{"formula": "GeO", "sg": "P2_13, #198", "xc": "rev-vdW-DF2", "V/N [Å³ per atom]": 14.6}
{"formula": "Pb4SSe2Te", "sg": "R3m, #160", "xc": "GFN1-xTB (tight binding)", "V/N [Å³ per atom]": 26.3}
{"formula": "La3C", "sg": "R-3m", "xc": "r²SCAN", "V/N [Å³ per atom]": 30.7}
{"formula": "Pb6SSe5", "sg": "C2/m", "case": "+1% biaxial strain in the (100) plane", "xc": "TPSS", "computed Eg [eV]": 0.33}
{"formula": "N2SeTh2", "sg": "P-3m1, #164", "case": "+2% uniaxial strain along [1-100], other dimensions held", "xc": "AK13", "⟨ε∞⟩": 7.072, "isotropically averaged refractive index n(λ → ∞)": 2.659}
{"formula": "Ca2CoLa4Ni3", "sg": "Cm, #8", "xc": "vdW-DF-cx", "remark": "doubtful: it includes the strain energy of another functional's geometry", "mixing energy relative to CaLa2Ni2 and CaLa2Co2 in the Cmmm structure [meV per atom]": -6.833}
{"formula": "AlCa2NaS4", "sg": "I-42m, #121", "xc": "MACE-MPA-0 (machine-learned potential)", "remark": "doubtful: the cell is unstable against strain in DFT", "C11 [GPa]": 76.00, "C12 [GPa]": 22.51, "C13 [GPa]": 25.41, "C33 [GPa]": 18.61, "C44 [GPa]": 9.72}
{"formula": "Ag4GeS4Se2Si", "sg": "Cm, #8", "xc": "vdW-DF3-opt1", "density of electronic states g(E) within roughly 0.4 eV on either side of the Fermi level [states/eV per atom]": 0.101}
{"formula": "Na3As-type Na3Sb", "case": "at 8 GPa", "measured": "Na3Sb (P63/mmc) at ambient pressure: volume 29.48 Å³/atom (diffraction)", "xc": "CHGNet 0.3.0 (machine-learned potential)", "V/N [Å³ per atom]": 23.2}
{"formula": "BrCaO6Tl", "sg": "P312, #149", "xc": "r2SCAN+D3(BJ)-ATM", "computed Eg [eV]": 1.30}
{"formula": "Pt4TaV3", "sg": "I4/mmm, #139", "xc": "DFT-LDA", "density of electronic states g(E) within roughly 0.4 eV on either side of the Fermi level [states/eV per atom]": 0.826}
{"formula": "Cd5S2Se2Te2Zn", "sg": "Cm, #8", "xc": "rev-vdW-DF2", "computed Eg [eV]": 0.30}
{"formula": "MgPb2SnTe4", "sg": "R3m, #160", "case": "+2% biaxial strain in the (11-20) plane, other dimensions held", "xc": "optB86b-vdW", "computed Eg [eV]": 0.59}
{"formula": "Al2GaIn2Sb5", "sg": "Imm2, #44", "xc": "PET-OMat-S (machine-learned potential)", "Voigt–Reuss–Hill shear modulus [GPa]": 22.88, "Young's modulus (Voigt–Reuss–Hill average) [GPa]": 58.17, "VRH Poisson's ratio": 0.271, "Vickers hardness HV from an empirical formula [GPa]": 3.455, "isotropic aggregate VP [km/s]": 3.853, "shear sound speed (polycrystalline) [km/s]": 2.159}
{"formula": "La2Rh", "sg": "R-3m, #166", "case": "-2.4% biaxial strain in the (0001) plane, other dimensions held", "xc": "HSE", "density of electronic states g(E) within roughly 0.2 eV on either side of the Fermi level [states/eV per atom]": 0.869, "mean magnitude of the group velocity on the Fermi surface [10⁵ m/s]": 3.900, "elastic strain energy [meV per atom]": 10.82, "mean in-plane stress (negative in compression) [GPa]": -2.271}
{"formula": "I5Rb2STa", "sg": "I4mm, #107", "case": "on the lattice of Rb2TaSBr5", "xc": "r²SCAN", "remark": "without LO-TO splitting", "maximum zone-center phonon frequency (no LO-TO splitting) [cm-1]": 483}